* ZrMo2N4 (space group Pbcm): r²SCAN heat of formation -1.1 eV atom⁻¹
* Mg₃RuO₅ (space group Pmmm, orthorhombic): r²SCAN (remark: the magnetic order is undecided) largest local moment 1.16 μ_B, magnetization 0.22 T, absolute spin polarisation at the Fermi level 100 %, lowest energy among non-FM spin configurations, referenced to FM 0.0 meV per magnetic atom
* chromium vanadate (CrVO₄) (space group Cc, monoclinic): HSE06 calculated electronic band gap 2.5 eV; vs experiment: CrVO4 (orthorhombic CrVO4-type (phase III), Cmcm): band gap 2.62 eV (powder, 300 K, optical absorption)
* Ba₂La₂MgIr₂O₁₂ (space group R-3, rhombohedral): r²SCAN (remark: the magnetic order is undecided) largest local moment 1.07 μ_B, magnetization 0.00 T
* CsYMo₂O₈ (space group P2/c, monoclinic): r2SCAN+rVV10 modulus of rigidity (G) 16.3 GPa, Young's modulus of elasticity 43.7 GPa
* cesium germanium triiodide (CsGeI₃) (space group P2₁2₁2₁, orthorhombic), (011) surface plane: r²SCAN (remark: perhaps lowered by a distortion) γ_surf 0.2 J/m^2
* PtHg₃ (space group P4/nmm, tetragonal): r²SCAN volume 24 Å³/atom
* Ti11B18C2 (space group R-3m): r²SCAN calculated electronic band gap 0.0 eV